γ′-Ni4N | DFT-PBE | V/N 10.4 Å³/atom
SbAs [R3m], +1.5% shear deformation between [11-20] and [0001] | WC | density of electronic states g(E) within roughly 0.2 eV on either side of the Fermi level 0.094 states/eV per atom
Cu3Au-type NbIr3 | DFT-PBE | compression modulus 320 GPa
TaMo3S8 [P-6m2], +4.5% [0001] uniaxial strain | PBE+D3(BJ) | density of electronic states g(E) within roughly 0.4 eV on either side of the Fermi level 0.174 states/eV per atom | energy difference ΔE with respect to the unstrained lattice 5.443 meV atom⁻¹ | uniaxial tensile stress (negative in compression) 1.915 GPa
GeC [Pm], +0.5% [100] uniaxial strain | DFT-PBE | V/N 12.6 Å³/atom
NaSr2OsS6 [Fm-3m] | SevenNet-l3i5 (machine-learned potential) | heat of formation -0.72 eV/atom
Cd5Hg3S7Se [R3m] | PET-OMat-S (machine-learned potential) (remark: without LO-TO splitting) | highest Γ-point phonon frequency 276 cm^-1
hexagonal perovskite CsMgCl3 | r²SCAN+rVV10 | harmonic mean of the directional hole effective masses 1.842 m_0
alpha-Li2O, at 4.5 GPa | GW (G0W0@PBEsol) | theoretical Eg^dir 8.335 eV
B3NPAs [Cm], at 10 GPa | GFN1-xTB (tight binding) | theoretical Eg 0.64 eV
KBaI3 [R-3] | HSE06@PBE | theoretical Eg 5.02 eV
ZrCrN2 [P4/mmm] | PET-OMat-S (machine-learned potential) | heat of formation -1.06 eV/atom
CuP2 [P21/c], (010)-plane biaxial strain: -0.5% | DFT-PBE | cell parameter a 5.775 Å | b-axis length 4.850 Å | cell length c 7.504 Å | calculated density 4.294 g/cm³ | nearest-neighbor distance averaged over all atoms 2.227 Å | shortest bond length from Cu to its first coordination sphere 2.265 Å [measured: CuP2 (P21/c): a = 5.8, b = 4.806, c = 7.526 Å (X-ray diffraction, on the paper's own axes); unstrained CuP2 (P21/c): density = 4.2 g/cm³]
GeSi2 [P3m1], -3% uniaxial strain along [0001] | DFT-PBE | theoretical Eg 0.32 eV
SrSnO2, two-dimensional (2D) nanosheet | r²SCAN+rVV10 (remark: doubtful) | electron affinity 3.31 eV
Ni2PBr [P-6m2] | DFT-PBEsol | cell parameter a 3.333 Å | cell length c 6.125 Å | calculated density 6.432 g/cm³ | nearest-neighbor distance averaged over all atoms 2.366 Å
zinc-blende AlAs [F-43m], +1.5% uniaxial strain along [111] | GFN1-xTB (tight binding) | V/N 21.9 Å³/atom [measured: unstrained AlAs (F-43m): volume = 22.67 Å³/atom (diffraction)]
TaTe2, sheet | DFT (LDA) | heat of formation -0.18 eV/atom
Ca3ZnO4 [Pmm2] | DFT-PBEsol | heat of formation -2.54 eV/atom
TaWS3Se, two-dimensional (2D) nanosheet, uniaxial ΔL/L0 = +2% along the in-plane direction orthogonal to a shortest lattice vector | DFT-PBE | theoretical Eg 0.00 eV
SrSbSe2F [P4/nmm], (001)-plane biaxial strain: +2.4% | PBE+D3(BJ) | cell parameter a 4.174 Å | cell length c 13.95 Å | calculated density 5.278 g/cm³ | nearest-neighbor distance averaged over all atoms 2.618 Å | shortest bond length from Sb to its first coordination sphere 2.544 Å | maximum distance from Sb to its first-shell neighbors 2.544 Å [measured: unstrained SrSbSe2F (P4/nmm): a = 4.193, c = 14.214 Å (powder diffraction)]
MoO2, two-dimensional (2D) nanosheet | HSE06@PBE | theoretical Eg^dir 2.464 eV
K2TaVO6 [P4/mmm], with the lattice vectors of K2TaNbO6 | DFT-PBE | nearest-neighbor distance averaged over all atoms 2.145 Å | average nearest-neighbor distance at the 6-coordinate V site 1.990 Å
CsRbMnCl4 [I4mm], alternating spin-up and spin-down (101) planes | DFT-r2SCAN | maximum atom-resolved spin moment 4.528 μB
NaCuSe [P4/nmm], (110)-plane biaxial strain: +2.4% | DFT-PBE | frequency of the lowest Γ-point optical mode (negative values denote imaginary frequencies) 38.83 cm^-1
TiWAl [Fmm2] | DFT-PBEsol | maximum distance from Ti to its first-shell neighbors 3.307 Å
Sr2HfTiO6 [C2/m] | DFT-r2SCAN (remark: doubtful: it includes the strain energy of another functional's geometry) | heat of formation -3.61 eV/atom
W2SSeTe2 [P3m1], at 2 GPa | DFT (LDA) | harmonic mean of the directional hole effective masses 0.892 m_0
InAl5N5As [P3m1] | DFT-PBEsol | heat of formation -0.88 eV/atom
GeBi3SbSe7 [P3m1] | r²SCAN+rVV10 | theoretical Eg^dir 0.508 eV
YNbO4 [P21/c], -2.4% uniaxial strain along [001] | revPBE (remark: doubtful: the differences between the cells may be largely numerical noise or rounding) | electron effective mass m* 0.68 m_0
W2MoO6 [P3m1] | r²SCAN+rVV10 | V/N 11.2 Å³/atom